DFT results

GGA-PBEsol predicts that zincblende AlAs has a Poisson's ratio (Voigt–Reuss–Hill average) of 0.267, an empirical-model Hv of 6.010 GPa, a polycrystalline P-wave velocity of 5.809 km/s, a polycrystalline transverse sound velocity of 3.278 km/s and a Debye characteristic temperature from elastic data of 382.6 K. As measured, it has a Poisson's ratio of 0.27, a microindentation hardness of 500 kgf/mm² (sphalerite), a longitudinal speed of sound of 5.7 km/s (approximate, derived from GaAs/AlAs superlattice line frequencies with elastic model, along growth axis, Raman folded acoustic phonons) and a Debye temperature of 417 K (sphalerite).
PBE+D3(BJ) gives ReS4V (P-6m2, #187) (in the WReS4 lattice) a magnetization M of 0.10 Bohr magnetons per atom.
GGA-PBE gives FePt<sub>2</sub>Ni (P4/mmm, #123) (-2.4% uniaxial strain along [001]) a density of electronic states g(E) within roughly 0.2 eV on either side of the Fermi level of 1.161 states/eV per atom, a Fermi velocity averaged over the Fermi surface of 3.326 10⁵ m/s, an electron spin polarization in an energy window around E<sub>F</sub> of -43.52 %, a maximum spin magnetic moment on a single atom of 2.954 μ_B, an energy difference ΔE with respect to the unstrained lattice of 4.757 meV/atom and an axial stress under uniaxial loading (tensile positive) of -4.295 GPa.
DFT-LDA predicts that CdZnSSe (P3m1, #156) has a lowest zone-center optical phonon frequency (negative if imaginary) of 28.82 1/cm.
GGA-PBE gives Au3Al (Pm-3m) a B<sub>0</sub> of 138 GPa.
SevenNet-0 (machine-learned potential) predicts that MnFePtCo<sub>5</sub> (Pmmm, #47) (-2.4% uniaxial strain along [001]) has an energy difference ΔE with respect to the unstrained lattice of 3.386 meV/atom and an axial stress under uniaxial loading (tensile positive) of -3.961 GPa.
PET-MAD-S 1.6 (machine-learned potential) gives GaAlNP (Cm, #8) a V/N of 15.0 A^3/atom.
GFN1-xTB (tight binding) predicts that SnSi<sub>7</sub>C<sub>8</sub> (R3m, #160) (+2% uniaxial strain along [11-20]) has a computed band gap E<sub>g</sub> of 1.80 eV.
EAM (force field) gives Ni (Cmcm, #63) a V/N of 11.4 A^3/atom. In the lab, Ni (Fm-3m) shows a volume of 10.94 Å³/atom (diffraction).
PET-MAD-S 1.6 (machine-learned potential) gives TaNb<sub>5</sub>N<sub>6</sub> (C2/m, #12) a lowest zone-center optical phonon frequency (negative if imaginary) of -163.3 1/cm.
GGA-PBEsol gives CdSSe<sub>4</sub> (Pmn2<sub>1</sub>, #31) a direction-averaged hole mass m<sub>h</sub> (harmonic mean) of 0.544 m0.
GGA-PBEsol gives TiWO<sub>5</sub> (Pmn2<sub>1</sub>, #31) (+1% biaxial strain in the (010) plane, other dimensions held) an average nearest-neighbor distance of 1.808 Å, a smallest first-neighbour distance of tungsten of 1.765 Å and a longest W bond length in the first coordination shell of 2.090 Å.
DFT-LDA gives Ca2MgH4Sb2O10 (P-1) (remark: doubtful) a direction-averaged hole mass m<sub>h</sub> (harmonic mean) of 4.375 m0.
r²SCAN gives LaRu<sub>3</sub>Si<sub>2</sub> (P6/mmm, #191) (remark: doubtful: it includes the strain energy of another functional's geometry) a formation enthalpy of -0.66 eV atom⁻¹.
WC gives InGaNAs (R3m, #160) an electronic density of states at the Fermi level N(E<sub>F</sub>) of 0.116 states/eV per atom.
rev-vdW-DF2 gives GeGa<sub>2</sub>Sb<sub>2</sub>Te<sub>7</sub> (P3m1, #156) a computed band gap E<sub>g</sub> of 0.00 eV.
PBE0@PBE gives NaLiTaNbO6 (R3) (+1% biaxial strain in the (10-10) plane) a computed smallest direct gap of 5.754 eV.
r²SCAN predicts that TiGeO<sub>4</sub> (P-42<sub>1</sub>m, #113) has a V/N of 9.9 A^3/atom.
GGA-PBE gives orthorhombic ZnGeN2 (Pna21) (+1.2% biaxial strain in the (010) plane) a longest N bond length in the first coordination shell of 2.086 Å and a strain perpendicular to the (010) plane of -0.748 %.
MS2 predicts that TaTi<sub>2</sub>PtSi<sub>4</sub> (Pmmm, #47) has a density of electronic states g(E) within roughly 0.2 eV on either side of the Fermi level of 0.734 states/eV per atom.
r²SCAN predicts that RhCoCuNi (C2, #5) (remark: doubtful: it includes the strain energy of another functional's geometry) has an energy per atom referenced to the Pmm2-ordered phase with 50% unlike pairs of -24.43 meV/atom.
rev-vdW-DF2 predicts that TaWS<sub>4</sub> (P-6m2, #187) has a V/N of 18.7 A^3/atom.
PBE+U predicts that Rb6V2O7 (P21/c) has a magnetization M of 0.00 Bohr magnetons per atom.
GGA-PBEsol gives Ir<sub>2</sub>AgCuAl<sub>12</sub> (P3m1, #156) a V/N of 16.1 A^3/atom.